[r²SCAN+rVV10] (001)-oriented CrSbS3 surface (Pnma), 6.3 Å film: γ_surf = 0.31 J m⁻²
[PBEsol] V5P3 (P63/mcm), phosphorus-site antimony, 1 in 12: DOS within ~0.4 eV of EF = 0.903 states/eV per atom
[HSE12s] (010)-oriented Sc6Te3SeS2 surface (C2/m), 11.6 Å film: electron work function = 3.02 eV
[HSE06] (100)-oriented HfVO4 surface (C2/m), 12.1 Å film: valence band maximum below the vacuum level = 6.51 eV
[r²SCAN+D3(BJ)] HfTaS2Te2 (P3m1), neutral sulfur vacancy (next to 3 Ta), 24-atom cell: DOS within ~0.4 eV of EF = 0.325 states/eV per atom
[r²SCAN] Ti2Fe2IrRhAl2 (P-4m2), neutral Ir-on-Al antisite, 32-atom cell, from the pure elements (remark: doubtful): formation enthalpy = 2.85 eV
[PBEsol] YLuGe2O7 (C2), neutral germanium vacancy, 33-atom cell: total magnetization of the cell = 4 μB, maximum spin magnetic moment on a single atom = 0.923 μB
[HISS] (100)-oriented GdTe2 surface (P4/nmm), 6.6 Å film (remark: doubtful): DOS within ~0.2 eV of EF = 0.290 states/eV per atom
[optB88-vdW] HfGa2-type TiAl2, aluminum-site nickel (next to 8 Al and 4 Ti), 1 in 16: DOS within ~0.4 eV of EF = 0.507 states/eV per atom
[r²SCAN+D3(BJ)] In5Al2Sb7 (P1), neutral indium vacancy (site 3 of 5), 42-atom cell: calculated E_LUMO − E_HOMO = 0.000 eV
[HISS] Ag4Mn3Te8 (R-3m): maximum spin magnetic moment on a single atom = 4.430 μB
[HISS+SOC] (010)-oriented La2OS2 surface (Cmc21), 7.6 Å film: calculated minimum vertical band gap = 3.470 eV
[LDA] Ba2SrSn2Sb4 (C2/m), (010) surface, 10.7 Å film (remark: doubtful: it includes the strain energy of another functional's geometry): γ_surf = 0.57 J m⁻²
[r²SCAN+rVV10] W2STe3 (Pmn21): calculated largest spacing between adjacent energy levels near the Fermi level = 0.756 eV, calculated E_LUMO − E_HOMO = 0.756 eV
[r²SCAN] (11-20)-oriented NiAgCu2 surface (R3m), 5.3 Å film: electron work function = 4.25 eV
[BLYP] (100)-oriented CuZrP2 surface (P4/nmm), 8.9 Å film (remark: doubtful): DOS within ~0.2 eV of EF = 0.376 states/eV per atom
[WC] wadsleyite (Mg2SiO4) (remark: doubtful: it includes the strain energy of another functional's geometry): enthalpy of formation = -2.85 eV per atom [measured: formation enthalpy = -2147 kJ/mol (powder, 298 K, drop-solution calorimetry)]
[PBEsol] Fe3Pt2Ni3 (P4mm), iron-site copper (next to 6 Fe, 2 Ni and 4 Pt), 1 in 12: DOS within ~0.4 eV of EF = 1.018 states/eV per atom, spin polarization near the Fermi level = -37.88 %, total magnetization of the cell = 41.14 μB, maximum spin magnetic moment on a single atom = 2.893 μB
[PBEsol] MgHfPtZn (F-43m): elastic stiffness c44 = 80.23 GPa, Voigt-Reuss-Hill Poisson ratio ν_VRH = 0.336, aggregate compressional wave velocity VP = 4.162 km/s, polycrystalline shear wave velocity = 2.069 km/s, Debye temperature from elastic constants = 270.8 K
[r²SCAN+rVV10] (110)-oriented RuNi4Al5 surface (P4/mmm), 4.1 Å film: electron work function = 4.89 eV
[BEEF-vdW] (010)-oriented Ba3MoO6 surface (C2/m), 12.1 Å film (remark: doubtful: the cells may differ in a second way, such as a distortion that only some of them made, so their differences needn't come from the stated change): valence band maximum below the vacuum level = 4.87 eV
[optPBE-vdW] SnGe6STe6 (Cm), neutral germanium vacancy (site 3 of 6), 42-atom cell, from the pure elements (remark: doubtful: it includes the strain energy of another functional's geometry): formation enthalpy = 0.72 eV
[SevenNet-0 (machine-learned potential)] VIr3In2 (P4/mmm): volume = 16.4 Å³ per atom
[HLE17] Ca2Ir3Si (R-3m): DOS within ~0.4 eV of EF = 0.471 states/eV per atom
[HSE06] Rb2HgC4N4 (Fd-3m): calculated largest spacing between adjacent energy levels near the Fermi level = 7.372 eV, calculated E_LUMO − E_HOMO = 7.372 eV
[PBEsol] Mn2FeSi (I4/mmm), silicon-site aluminum, 1 in 8 (remark: doubtful): DOS within ~0.4 eV of EF = 0.952 states/eV per atom, spin polarization near the Fermi level = 73.78 %, total magnetization of the cell = 15.08 μB, maximum spin magnetic moment on a single atom = 2.361 μB
[HSE06] Ir2AuZn3 (P4/mmm), zinc-site aluminum (next to 4 Au, 4 Ir and 6 Zn), 1 in 12 (remark: doubtful): DOS within ~0.4 eV of EF = 0.177 states/eV per atom
[AM05] GeSi3 (P3m1), neutral silicon vacancy (site 3 of 6), 32-atom cell: calculated E_LUMO − E_HOMO = 0.000 eV
[HSE06] La3PAs2 (Immm) (remark: doubtful: the gap is so narrow that the bands may be crossed or inverted): calculated band-gap energy = 0.06 eV
[SOGGA] YAu2In (P63/mmc), (11-20) surface, 9.4 Å film: electron work function = 4.06 eV
[HSE06] Al2SSe2 (I41md), neutral aluminum vacancy, 30-atom cell, from the pure elements (remark: doubtful: it includes the strain energy of another functional's geometry): formation enthalpy = 4.11 eV
[r²SCAN] Sn3Ge11Si2 (P3m1), tin-site aluminum (site 1 of 3), 1 in 9: length of lattice vector a = 4.076 Å, c = 27.03 Å, lattice volume change on a per-atom basis = -1.343 %